C2H9N4O4P [Cc], at 1 GPa by revPBE0 => calculated smallest direct gap 7.357 eV
Hf4IrZn3 [Pmmm] by PBEsol => volume 17.2 Å³ per atom
Zr2N2O [I4/mmm], +1% biaxial strain in the (100) plane by PET-OMat-S (machine-learned potential) => energy relative to the unstrained cell 1.778 meV/atom, mean in-plane stress, positive in tension 1.590 GPa
stannite-type CuMn2InSe4 [I-42m] by HSE06 => lattice constant a 5.865 Å, lattice constant c 11.78 Å, density 4.951 g/cm³, mean distance to the nearest neighbour 2.504 Å; vs expt.: a = 5.811, c = 11.574 Å (powder X-ray diffraction)
ZnS2C2Se6F6 [R-3], at 6 GPa by r2SCAN+D3(BJ) => change in volume -18.02 %
Cu2V2Se3S3 [Pm], -0.75% uniaxial strain along [001] by rev-vdW-DF2 => density of states within about 0.2 eV of the Fermi level 0.589 states/eV per atom, energy relative to the unstrained cell 0.315 meV/atom, uniaxial stress, positive in tension -0.770 GPa
CaMg5Se6 [C2/m], -0.8% biaxial strain in the (100) plane by r2SCAN => electron effective mass 0.36 electron masses
Sn2GeS6 [R-3], at 1 GPa by rev-vdW-DF2 => hole mass (harmonic mean over directions) 0.721 m_e